OsOF5 (Pnma): theory against experiment

Volume. Calculations give 13.05 Å³/atom with r2SCAN+rVV10. Measurements give 14.82 Å³/atom (diffraction).